Calculated properties

| formula | symmetry | case | experiment | theory | remark | result |
|---|---|---|---|---|---|---|
| GaSbSe₄ | No. 112 | - | - | HSE06+D3 | - | lowest optical-branch frequency at the BZ center (negative for an imaginary mode) 35.99 1/cm |
| Mg2CdZn2Se5 | R3m | +0.5% biaxial strain in the (0001) plane | - | DD-r2SCANH | - | calculated minimum direct band gap 2.758 eV |
| ScPt₂Ag | No. 123 | - | - | HSE06 | - | volume 16.3 Å³ per atom |
| BaPb₃F₈ | No. 221 | - | - | PBE0-1/3+SOC | - | volume 17.9 Å³ per atom |
| BaCaPbBi | No. 47 | - | - | PBEsol | - | calculated energy band gap 0.00 eV |
| Na₃Au₃H₄F₂ | No. 8 | - | - | r2SCAN | without LO-TO splitting | highest-frequency Γ mode without LO–TO splitting 2294 1/cm |
| SrPbS₂O₈ | No. 164 | - | - | PBEsol | - | calculated minimum direct band gap 4.263 eV |
| Ti₃TaIn₂ | No. 123 | 5 GPa | - | LAK | - | density of states N(E) averaged over approximately EF ± 0.2 eV 0.569 states/eV per atom |
| ordered Cs₀.₅K₀.₅NaSe | No. 99 | - | - | PET-OMat-S (machine-learned potential) | - | lowest optical-branch frequency at the BZ center (negative for an imaginary mode) 57.24 1/cm |
| YSc₂GaO | No. 123 | - | - | SevenNet-l3i5 (machine-learned potential) | - | volume 18.5 Å³ per atom |
| Ga₂Sb | No. 194 | +2.4% uniaxial deformation along [0001] | - | HSE06 | without LO-TO splitting | highest-frequency Γ mode without LO–TO splitting 134 1/cm |
| ordered WNi₃Mg₀.₅Zn₁.₅ | No. 107 | - | - | PBEsol | - | density of states N(E) averaged over approximately EF ± 0.4 eV 0.527 states/eV per atom; G_Hill 87.61 GPa; isotropic Young's modulus in the Voigt–Reuss–Hill (VRH) scheme 226.2 GPa; max. Γ phonon freq. (computed cell) 337.1 1/cm; formation energy referenced to the P4/mmm phases of WNi₃Zn₂ and WNi₃Mg₂ -9.166 meV per atom; Poisson's ratio (Hill) 0.291 |
| Zn2SiGeSe6 | R3 | -1.5% uniaxial strain along [0001] | - | r2SCAN+D3(BJ) | - | volume 21.6 Å³ per atom |
| ordered In₀.₅Ga₀.₅S | No. 160 | +0.5% uniaxial deformation along [0001] | - | PET-OMat-S+D3(BJ) (machine-learned potential) | - | volume 23.8 Å³ per atom |
| FeMn4Ge3 | P4/mmm | - | - | PET-OMat-S (machine-learned potential) | - | lowest optical-branch frequency at the BZ center (negative for an imaginary mode) 58.11 1/cm |
| Sr₃Sc₂O₅S | No. 123 | - | - | N12 | - | formation energy per atom -2.88 eV atom⁻¹ |
| ordered Ga₀.₇₅Al₀.₂₅N | No. 160 | - | - | r2SCAN | - | density ρ 5.446 g/cc; average distance from each atom to its closest neighbor 1.923 Å; cell length a 3.158 Å; c-axis lattice parameter 30.95 Å; average of the 4 shortest interatomic distances from the Ga site 1.943 Å |
| Ca₂CuZn₃ | No. 166 | - | - | SG4 | - | density of states N(E) averaged over approximately EF ± 0.2 eV 0.541 states/eV per atom |
| ZrNb₃Al₂C₂ | No. 156 | - | - | r2SCAN | - | cell length a 3.148 Å; c-axis lattice parameter 14.13 Å; density ρ 6.132 g/cc; average distance from each atom to its closest neighbor 2.372 Å |
| ScBiO₄ | No. 13 | - | - | LDA | doubtful: it includes the strain energy of another functional's geometry | formation energy per atom -2.33 eV atom⁻¹ |
| AgGaS₂ | No. 156 | - | AgGaS2 (I-42d): electronic permittivity = 5.7 (optical reflectivity); AgGaS2 (chalcopyrite, I-42d): refractive index = 2.4 (mid-infrared) | r2SCAN | - | lowest optical-branch frequency at the BZ center (negative for an imaginary mode) 47.17 1/cm; relative permittivity εr (electronic contribution, averaged over directions) 8.691; long-wavelength index of refraction (isotropic average) 2.948 |
| KY₂NbO₆ | No. 146 | - | - | LDA | doubtful: it includes the strain energy of another functional's geometry | formation energy per atom -3.35 eV atom⁻¹ |
| ordered NiSn₀.₅Ge₁.₅ | No. 224 | - | - | AM05 | - | formation energy referenced to the Fm3̄m phases of NiSn₂ and NiGe₂ 40.63 meV per atom |
| SrTiPt₂Ga | No. 119 | - | - | PBEsol | - | bulk modulus 112 GPa |
| ordered AlAs₀.₄Sb₀.₆ | No. 166 | - | - | HSE06 | - | volume 21.1 Å³ per atom |
| In6AlAsSb6 | Imm2 | - | - | HISS | - | calculated energy band gap 0.72 eV |
| PtAl₃ | No. 63 | - | - | rMS-RPBEl | - | volume 15.1 Å³ per atom |
| LuNi2Ge2 | Fmmm | - | - | PBEsol | - | volume 15.2 Å³ per atom |
| Dy₂CuAu | No. 225 | - | - | SCAN+rVV10 | - | density of states N(E) averaged over approximately EF ± 0.2 eV 4.105 states/eV per atom; average Fermi velocity 0.899 10⁵ m/s; spin polarization ratio near the Fermi energy -88.20 %; largest on-site spin moment 4.698 μB |
| Be4CdTe5 | I-4m2 | - | - | HSE06 | - | volume 24.6 Å³ per atom |
| KHSe | R3m | - | - | r2SCAN | - | volume 25.7 Å³ per atom |
| CaCdAg₄S₄ | No. 12 | - | - | PET-OMAD-S+D3(BJ) (machine-learned potential) | without LO-TO splitting | highest-frequency Γ mode without LO–TO splitting 282 1/cm |